With r²SCAN, we obtain for a neutral Zn vacancy defect in GdPtZn2 in Cmcm a net magnetic moment of the vacancy supercell relative to the pristine supercell of 0.01 μ_B.

Calculations on Ag5Hg in Cmmm with r²SCAN+rVV10 yield a density of 11.66 g/cm3, a ΔE vs. competing phases of -1 meV per atom, an energy of cohesion of 2.77 eV per atom and a N(E_F) of 0.26 per eV per atom.

Calculations on As4S3Y8 in C2/m with r²SCAN yield a density of 5.05 g/cm3, a ΔE vs. competing phases of 26 meV per atom, an energy of cohesion of 5.44 eV per atom and a N(E_F) of 0.45 per eV per atom.

With the study of a defect (r²SCAN, against HSE06's band edges, with one trapped carrier's self-interaction removed), we obtain for a Sn antisite on the Ge site in Ge2O6Sn in C2/c an E_f(defect) at E_F = (E_V + E_C)/2 for the most favorable chemical potentials of 1.10 eV.

Calculations on Al2CS in I-42d with r²SCAN yield an optical dielectric constant calculated with r2SCAN of 6.01.

Calculations on CNNaS(011) in Pnma with r²SCAN yield an ionization energy of 6.16 eV.

Calculations on PtSSe(01-13) in P3m1 with r²SCAN+rVV10 (remark: may be polar) yield a surface formation energy of 0.67 J m-2.

With HSE06, we obtain for Bi2Ca4O9 in P-3c1 a formation energy of -2.05 eV per atom.

With r²SCAN, we obtain for orthorhombic CoTe2 in Pnnm a density of 7.77 g/cm3, a ΔE vs. competing phases of -34 meV per atom, an energy of cohesion of 3.26 eV per atom and a N(E_F) of 0.25 per eV per atom. Measurements on CoTe2 (Pnnm) find a density of 8 g/cm³ (marcasite, from X-ray cell) and a cohesive energy of 3.1 eV per atom (marcasite, atomization enthalpy at 298 K, emf cell).

With r²SCAN, we obtain for AuCdCsS2(010) in Cmme (remark: may be polar) a surface formation energy of 0.76 J m-2.

With r²SCAN, we obtain for Sr4LaO(BO3)3 in Cm a density of 4.31 g/cm3, a ΔE vs. competing phases of 9 meV per atom and an energy of cohesion of 6.39 eV per atom.

Calculations on Hf5Si3 in P63/mcm with r²SCAN yield a G of 96 GPa and a Young's modulus (Y) of 237 GPa.

With r²SCAN, we obtain for La3O10Re2 in C2/m an incompressibility of 133 GPa.

Calculations on InZn2Zr2(130) in Cmmm with r²SCAN yield a vacuum work function of 4.54 eV.

With r²SCAN, we obtain for the (131) surface of Y5ZrN6 in C2/m a r2SCAN energy change on adsorption of H2 without dissociation of -0.11 eV.

With r²SCAN, we obtain for KNbS2 in P63/mmc a net magnetization of 0.00 μB per atom.

Calculations on Ba3Lu2O6 in I4/mmm with HSE06 with spin-orbit coupling where it matters, at 300 K yield a m*_DOS,e (HSE06) of 2.08 mₑ.

With r²SCAN, we obtain for CuMnPt6(111) in Fm-3m a surface formation energy of 1.66 J m-2.

With HSE06+D3, we obtain for HgBeTe2 in I-42d a calculated minimum direct energy gap of 1.91 eV, a calculated electronic band gap E_g with SOC included of 1.61 eV, a density of 7.29 g/cm3 and a ΔE vs. competing phases of 11 meV per atom.

Calculations on BiClO2Pb in Cmcm with G0W0@r²SCAN yield a calculated fundamental band gap from G₀W₀ of 3.41 eV. Experiment gives BiClO2Pb (Cmcm) an optical gap of 2.45 eV (at an unstated temperature, by diffuse reflectance, on a powder).

With r²SCAN, we obtain for ordered V5Ge1.5Si1.5 in Fmm2 a net magnetization of 0.00 μB per atom.

Calculations on O4PdSe in C2/c with r²SCAN yield an incompressibility of 22 GPa.

Calculations on AlSbTeZn in R3m with HSE06 with spin-orbit coupling yield a difference between the direct and fundamental band gaps (HSE06+SOC) of 0.00 eV and a HSE06 energy gap without minus with spin-orbit interaction of 0.24 eV.

Calculations on Ba2Ge2O7Zn in P-421m with r²SCAN yield a density of 5.09 g/cm3, a ΔE vs. competing phases of -22 meV per atom and an energy of cohesion of 5.15 eV per atom.